{"formula": "BaSrSbVO6", "sg": "Pm", "xc": "r2SCAN", "total magnetic moment per atom [μB per atom]": 0.1}
{"formula": "NiAs-type manganese antimonide", "sg": "P6_3/mmc", "xc": "PBEsol", "total magnetic moment per atom [μB per atom]": 1.6, "observed": "saturation moment per atom = 1.75 μB"}
{"formula": "hcp nickel", "xc": "r2SCAN+rVV10", "total magnetic moment per atom [μB per atom]": 0.7, "observed": "Ni (Fm-3m): saturation moment per atom = 0.6 μB (bulk)"}
{"formula": "Co3NiH4", "sg": "Pm-3m", "xc": "LDA (VWN)", "total magnetic moment per atom [μB per atom]": 0.4}